r2SCAN meta-GGA predicts that alpha-cesium chloride (Pm-3m) has a unit cell dimension a of 4.140 Å. As measured, it has a = 4.12 Å (CsCl type, from d-spacing of (100), powder X-ray diffraction).
revTPSS predicts that bcc vanadium has a unit cell dimension a of 2.970 Å. Measurements on it find a = 3.039 Å (bcc, 298 K).
r²SCAN+rVV10 predicts that GdMnO3 (Pnma) has a unit cell dimension a of 5.793 Å, a cell parameter along the b axis of 7.446 Å and a lattice constant c of 5.311 Å. Experimentally, it has a = 5.318, b = 5.866, c = 7.431 Å (orthorhombic distorted perovskite (Pbnm), single crystal, Pbnm setting, on the paper's own axes).
BLYP gives nickel orthoborate (Pnnm) a unit cell dimension a of 4.517 Å, a cell parameter along the b axis of 5.565 Å and a lattice constant c of 8.446 Å. In the lab, it shows a = 4.459, b = 5.396, c = 8.297 Å (diffraction, on the paper's own axes).